Computed values

1. trigonal C6Ta3TiV2 (No. 156), Ge_{C} center (site 2 of 6), site fraction 1/24: PET-OMAD-S (machine-learned potential) substitutional energy 3.82 eV
2. n = 2 Ruddlesden–Popper O7Sr3Ti2, As_{O} center (site 2 of 3), site fraction 1/14: DFT (PBEsol) calculated max. energy gap near E_F 0.818 eV, calculated energy of the lowest unoccupied state relative to the highest occupied state 0.000 eV [experiment: undoped O7Sr3Ti2 (I4/mmm): band gap = 3.44 eV (powder, 295 K, diffuse reflectance)]
3. tetragonal CaIr3Ti2(110) surface (No. 123), thickness t = 8.6 Å: DFT (PBEsol) E_vac − E_F 4.01 eV
4. hexagonal Al3Ga2SnSr5 (No. 187), Al_{Ga}⁰ center, 33-atom supercell, referenced to the pure elements: HSE06 hybrid DFT (remark: doubtful: it includes the strain energy of another functional's geometry) formation energy 0.49 eV
5. 4H-NbSe2 (P-6m2), Cl substituting for Se (site 1 of 4), 1 in 24: PET-OMat-S (machine-learned potential) (remark: doubtful: it includes the strain energy of another functional's geometry) substitutional energy -1.01 eV
6. hexagonal titanium(10-11) surface (No. 191), thickness t = 15.9 Å: SG4 DOS within ~0.2 eV of E_F 1.307 states/eV per atom
7. monoclinic copper(II) selenate (No. 15), He_{i}⁰ center, supercell of 36 atoms: DFT (PBEsol) total spin moment per cell 6 μ_B, largest on-site spin moment 0.615 μ_B
8. Co4AlSi3Ge4 (I-42m): PET-OMat-S (machine-learned potential) formation energy from the elements -0.28 eV/atom
9. monoclinic Ga5InMg6(010) surface (No. 12), thickness t = 19.3 Å: DFT (PBEsol) DOS within ~0.2 eV of E_F 0.420 states/eV per atom
10. MoAl, (100) film, about 8 Å thick, with Ti for the outermost Al: DFT (PBEsol) DOS within ~0.2 eV of E_F 0.847 states/eV per atom
11. CdCo2F6 (P-31m), (10-10) surface, 13.4 Å film: r2SCAN meta-GGA (remark: doubtful: the cell isn't fully relaxed) ionisation energy 5.31 eV
12. WC-type zirconium monotelluride, Mn_{Zr} center, site fraction 1/18: r2SCAN+rVV10 DOS within ~0.4 eV of E_F 0.302 states/eV per atom, spin polarization around the Fermi energy 18.71 %, total spin moment per cell 3.802 μ_B, largest on-site spin moment 4.282 μ_B